Simulation summary

monoclinic CuAlGaS<sub>3</sub>Br (space group Cm, No. 8), +1.5% shear strain between [001] and [010] by PBEsol (remark: without LO-TO splitting) -> highest optical phonon frequency at Γ 449 cm-1
cubic KBa<sub>2</sub>ReO<sub>6</sub> (space group Fm-3m, No. 225) by vdW-DF3-opt2 (remark: without LO-TO splitting) -> highest optical phonon frequency at Γ 841 cm-1
trigonal InAl<sub>3</sub>P<sub>3</sub>As (space group P3m1, No. 156) by GFN1-xTB (tight binding) (remark: without LO-TO splitting) -> highest optical phonon frequency at Γ 418 cm-1
hexagonal ZrSiC<sub>2</sub> (space group P6<sub>3</sub>mc, No. 186) by PET-OMat-S (machine-learned potential) (remark: without LO-TO splitting) -> highest optical phonon frequency at Γ 809 cm-1
tetragonal Cr<sub>2</sub>Mn<sub>3</sub>Al (space group P4/mmm, No. 123), at 20 GPa by PET-OMat-S (machine-learned potential) (remark: without LO-TO splitting) -> highest optical phonon frequency at Γ 436 cm-1
SSeTe4Zn6 (space group P3m1) by Stillinger-Weber (force field) (remark: without LO-TO splitting) -> highest optical phonon frequency at Γ 404 cm-1
half-Heusler HfIrBi by N12 (remark: without LO-TO splitting) -> highest optical phonon frequency at Γ 158 cm-1
trigonal Nb<sub>3</sub>Co<sub>2</sub>Cu (space group P-3m1, No. 164), +2% uniaxial strain along [11-20] by PBEsol (remark: without LO-TO splitting) -> highest optical phonon frequency at Γ 262 cm-1
rock-salt ScS (space group Fm-3m), -1.5% uniaxial strain along [001] by optB86b-vdW (remark: without LO-TO splitting) -> highest optical phonon frequency at Γ 352 cm-1
cubic MnSn<sub>4</sub> (space group Im-3m, No. 229) by PBEsol (remark: without LO-TO splitting) -> highest optical phonon frequency at Γ 231 cm-1
orthorhombic Hf<sub>2</sub>ZrTiO<sub>8</sub> (space group Cmm2, No. 35), -1.2% biaxial strain in the (001) plane by r2SCAN (remark: without LO-TO splitting) -> highest optical phonon frequency at Γ 823 cm-1
wolframite-type ZnMoO<sub>4</sub>, -3% biaxial strain in the (100) plane by PBEsol (remark: without LO-TO splitting) -> highest optical phonon frequency at Γ 866 cm-1 [experiment: unstrained ZnMoO4 (P2/c): highest zone-centre phonon 878 cm⁻¹ (powder, FT-Raman)]
orthorhombic Be<sub>2</sub>HgSSe<sub>2</sub> (space group Cmc2<sub>1</sub>, No. 36) by PET-MAD-S 1.6 (machine-learned potential) (remark: without LO-TO splitting) -> highest optical phonon frequency at Γ 543 cm-1
tetragonal Na<sub>2</sub>Ca<sub>2</sub>SbBi (space group P4mm, No. 99) by HISS+SOC (remark: without LO-TO splitting) -> highest optical phonon frequency at Γ 210 cm-1
orthorhombic Ga<sub>3</sub>As<sub>2</sub>Sb (space group Pmn2<sub>1</sub>, No. 31) by r2SCAN (remark: without LO-TO splitting) -> highest optical phonon frequency at Γ 265 cm-1
monoclinic Cu<sub>2</sub>InGaSe<sub>2</sub>Te<sub>2</sub> (space group C2, No. 5), -1.5% biaxial strain in the (001) plane by r2SCAN (remark: without LO-TO splitting) -> highest optical phonon frequency at Γ 221 cm-1
trigonal SrCuO<sub>6</sub>I (space group P312, No. 149), +1.5% uniaxial strain along [1-100], other dimensions held by HSE06 (remark: without LO-TO splitting) -> highest optical phonon frequency at Γ 727 cm-1
tetragonal ZrIr<sub>2</sub>Zn (space group P4/mmm, No. 123), -1.5% biaxial strain in the (110) plane by PET-OMat-S (machine-learned potential) (remark: without LO-TO splitting) -> highest optical phonon frequency at Γ 223 cm-1
tetragonal HfZrInAl (space group P4mm, No. 99) by HSE06 (remark: without LO-TO splitting) -> highest optical phonon frequency at Γ 299 cm-1
monoclinic Cs<sub>2</sub>K<sub>3</sub>NaH<sub>4</sub>F<sub>2</sub> (space group C2, No. 5), +1.5% biaxial strain in the (001) plane, other dimensions held by r2SCAN (remark: without LO-TO splitting) -> highest optical phonon frequency at Γ 866 cm-1
orthorhombic RbKPdBr<sub>4</sub> (space group Pmmm, No. 47), at 1.5 GPa by HSE06 (remark: without LO-TO splitting) -> highest optical phonon frequency at Γ 258 cm-1
orthorhombic ZrSi<sub>2</sub>CGe<sub>2</sub> (space group Imm2, No. 44) by r2SCAN (remark: without LO-TO splitting) -> highest optical phonon frequency at Γ 797 cm-1
stannite-type Ag2ZnGeS4 by LDA (remark: without LO-TO splitting) -> highest optical phonon frequency at Γ 372 cm-1
cubic CaGeF<sub>6</sub> (space group Fm-3m, No. 225) by LDA (remark: without LO-TO splitting) -> highest optical phonon frequency at Γ 697 cm-1